1. Li2HfO3 (C2/m): DFT-LDA calculated min. direct gap 4.666 eV
2. BN (Fmm2), 2D slab, 3 layers: HSE06@PBE calculated min. direct gap 5.550 eV; vs lab value: BN (hexagonal (layered), P63/mmc): smallest direct gap = 6.42 eV (film, 300 K, photocurrent excitation spectroscopy)
3. Sr2OS (R-3m): HSE06@PBE calculated min. direct gap 4.077 eV
4. GeSi3 (P2/m), (100) surface, 12.8 Å film, hydrogen-capped: HSE06@PBE calculated min. direct gap 1.631 eV
5. Ga3As2Sb (Imm2), (100) surface, 4.1 Å film: optB88-vdW calculated min. direct gap 1.542 eV
6. InScN2, (110) slab, about 9 Å thick ({100} on the underlying cubic axes): HSEsol calculated min. direct gap 1.561 eV
7. OsSbS (P21/c): HSE06 hybrid DFT calculated min. direct gap 2.139 eV; vs lab value: band gap = 1.2 eV (thermal gap, from data above 700 K, resistivity vs temperature)
8. TaTlS3 (Pnma), (010) surface plane, 6.9 Å film: rev-vdW-DF2 calculated min. direct gap 2.035 eV; vs lab value: bulk TaTlS3 (Pnma): optical gap = 0.78 eV (at an unstated temperature)
9. 2H-WS2 (P63/mmc), 2D slab, 1 layer: DFT-LDA calculated min. direct gap 1.871 eV; vs lab value: WS2 (P63/mmc): smallest direct gap = 1.97 eV (roughly, as the A exciton's energy, at an unstated temperature, by spectroscopic ellipsometry, on exfoliated multilayer flakes)
10. SnSiO4 (P21212): r2SCAN meta-GGA calculated min. direct gap 3.366 eV
11. Ga3TeSe2 (Cm), 2D slab, 2 layers: PBE+D3(BJ) calculated min. direct gap 1.313 eV
12. In2CTe (R3m), (11-20) surface plane, 6.0 Å film: PBE+D4 calculated min. direct gap 0.357 eV
13. LuCsS2 (P63/mmc): HSE06@PBE calculated min. direct gap 3.899 eV
14. AlInN2 (I-42d), (110) surface plane, 6.6 Å film: BLYP calculated min. direct gap 1.396 eV; vs lab value: Al0.5In0.5N (alloy, wurtzite, P63mc): optical gap = 2.56 eV (film, sputtered on sapphire, degenerate n-type 10^20-10^21 cm-3, Burstein-Moss shifted)
15. Mo2S3Se (Pm), sheet, 2 layers: r2SCAN+D3(BJ) calculated min. direct gap 1.302 eV
16. CdCaI4 (P2/m), 2D slab, 4 layers: HSEsol calculated min. direct gap 3.402 eV